{"compound": "CaIn₂P₂", "space_group": "P3̄m1", "method": "DFT (r2SCAN)", "magnetization M [μ_B/atom]": 0.0}
{"compound": "HInS₂", "space_group": "Pmn2₁", "method": "DFT (r2SCAN)", "d_h [pC/N]": 12.7, "minimum principal piezoelectric strain coefficient for a field along the polar axis [pC/N]": -7.3, "maximum shear-mode piezoelectric charge coefficient [pC/N]": 21.4, "maximum thickness-shear electromechanical coupling coefficient k² [%]": 6.5}
{"compound": "Ba₂FIO", "space_group": "Cmme", "method": "hybrid DFT (HSE06)", "theoretical electronic band gap [eV]": 4.7}
{"compound": "Al₂C₃HfO₂Sc₂", "space_group": "R3m", "method": "DFT (r2SCAN)", "formation energy from the elements [eV atom⁻¹]": -1.7}
{"compound": "chalcopyrite-type GeP₂Zn", "method": "r2SCAN+rVV10", "remark": "without LO-TO splitting", "highest Γ-point phonon frequency [cm-1]": 398, "experimental value": "highest zone-centre phonon 399 cm⁻¹ (optical phonon spectroscopy)"}
{"compound": "CuLi₅NiSi₂", "space_group": "P3m1", "method": "DFT-PBEsol", "magnetization M [μ_B/atom]": 0.0}
{"compound": "TaNbTe2I2", "space_group": "Imm2", "method": "r2SCAN+rVV10", "atomic volume [Å³ per atom]": 29}
{"compound": "K₂Li₃Sb", "space_group": "P3̄m1", "method": "DFT (r2SCAN)", "theoretical electronic band gap [eV]": 0.0}